{"formula": "gamma-silver iodide", "experiment": "band gap = 2.8 eV (zincblende)", "xc": "HSE03", "theoretical energy gap [eV]": 2.28}
{"formula": "calcium fluoride", "sg": "Fm3̄m", "experiment": "band gap = 12.6 eV", "xc": "DFT-LDA", "theoretical energy gap [eV]": 7.02}
{"formula": "ZnCa₂N₂", "sg": "I4/mmm", "experiment": "band gap = 1.6 eV (crystalline ZnCa2N2, powder)", "xc": "DFT-LDA", "theoretical energy gap [eV]": 0.64}
{"formula": "fcc La", "sg": "Fm-3m", "experiment": "band gap = 0 eV (a metal, no gap)", "xc": "DFT-LDA", "theoretical energy gap [eV]": 0.00}
{"formula": "Ga₂PAs", "sg": "P3m1", "experiment": "GaP0.5As0.5 (alloy, F-43m): band gap = 2.05 eV", "xc": "HSE06@PBE", "theoretical energy gap [eV]": 1.62}
{"formula": "Al₃P₂Sb", "sg": "I4̄m2", "case": "using the Ga₃P₂Sb cell parameters", "xc": "TASK", "theoretical energy gap [eV]": 1.74}
{"formula": "Ge₅Si", "sg": "I4̄m2", "xc": "r2SCAN meta-GGA", "theoretical energy gap [eV]": 0.67}
{"formula": "TlNaO₂", "sg": "R3̄m", "xc": "GW (G0W0 from PBE)", "theoretical energy gap [eV]": 1.53}
{"formula": "B3 zinc oxide", "case": "+1.5% (111) biaxial strain", "experiment": "unstrained ZnO (zinc blende, F-43m): band gap = 3.27 eV", "xc": "GW (G0W0 from PBE)", "theoretical energy gap [eV]": 1.70}
{"formula": "AlB2-type yttrium diboride", "sg": "P6/mmm", "case": "+1% axial strain in the [112̄0] direction", "experiment": "unstrained YB2 (P6/mmm): band gap = 0 eV (metallic, no gap)", "xc": "DFT (PBEsol)", "theoretical energy gap [eV]": 0.00}
{"formula": "cubic niobium monocarbide", "case": "+1.6% (111) biaxial strain", "experiment": "unstrained NbC (Fm-3m): band gap = 0 eV (a metal, no gap)", "xc": "DFT (PBEsol)", "theoretical energy gap [eV]": 0.00}
{"formula": "CsLiF2", "sg": "P4/mmm", "xc": "optB88-vdW", "theoretical energy gap [eV]": 3.90}